{"compound": "silver antimonide (Ag2Sb)", "space_group": "C2/c, No. 15", "method": "SOGGA11", "E_form [eV per atom]": 0.01}
{"compound": "ZrTi2VGe2", "space_group": "P4mm", "method": "HSE", "remark": "doubtful: it includes the strain energy of another functional's geometry", "E_form [eV per atom]": -0.54}
{"compound": "intermetallic MnRuCoAl", "space_group": "F-43m, No. 216", "method": "PET-OMat-S (machine-learned potential)", "E_form [eV per atom]": -0.35}
{"compound": "Sn2Ge9Si", "space_group": "P3m1, No. 156", "method": "SevenNet-0 (machine-learned potential)", "E_form [eV per atom]": 0.03}
{"compound": "rubidium gold copper telluride (Rb2AuCuTe2)", "space_group": "C2/m, No. 12", "method": "PBEsol+D3(BJ)", "E_form [eV per atom]": -0.48}
{"compound": "yttrium iridium boride (YIr2B2)", "space_group": "Fddd, No. 70", "method": "MACE-MPA-0 (machine-learned potential)", "remark": "doubtful: it relaxed to a cell whose proportions differ from the given one's by over 8%", "E_form [eV per atom]": -0.75}
{"compound": "hafnium cobalt boride (HfCo3B)", "space_group": "Pm-3m, No. 221", "method": "GGA-PBEsol", "E_form [eV per atom]": -0.48}
{"compound": "intermetallic YAuIn5", "space_group": "P4/mmm, No. 123", "method": "r²SCAN", "E_form [eV per atom]": -0.37}
{"compound": "intermetallic Ba4LiZn", "space_group": "P4/mmm, No. 123", "method": "GGA-PBEsol", "E_form [eV per atom]": -0.04}
{"compound": "InAlNSb", "space_group": "P3m1, No. 156", "method": "GGA-PBEsol", "E_form [eV per atom]": 0.00}
{"compound": "sodium bromide (NaBr)", "space_group": "P4_2/mnm, No. 136", "method": "r²SCAN", "E_form [eV per atom]": -1.79, "experimental value": "NaBr (Fm-3m): formation enthalpy = -361 kJ/mol, or -1.871 eV/atom (compiled standard enthalpy)"}
{"compound": "intermetallic HfCu6Ga", "space_group": "P4/mmm, No. 123", "method": "r²SCAN", "E_form [eV per atom]": 0.00}